Simulation summary

AgAuCa2 (Fm-3m) was studied in HSE06 (remark: doubtful: it includes the strain energy of another functional's geometry), where its formation energy from the elements equals -0.48 eV per atom.

karrooite (MgTi2O5) (Cmcm) was studied in r2SCAN, where its formation energy from the elements equals -3.28 eV per atom. Measurements on MgTi2O5 (Cmcm) find a formation enthalpy of -2509 kJ/mol (298 K, NIST-JANAF thermochemical tables).

OSc2Si2Sr2 (I4/mmm) was studied in HSE06 (remark: doubtful: it includes the strain energy of another functional's geometry), where its formation energy from the elements equals -1.41 eV per atom.

BaLaO4Ru (I4mm) was studied in optB88-vdW (remark: doubtful: it includes the strain energy of another functional's geometry), where its formation energy from the elements equals -2.62 eV per atom.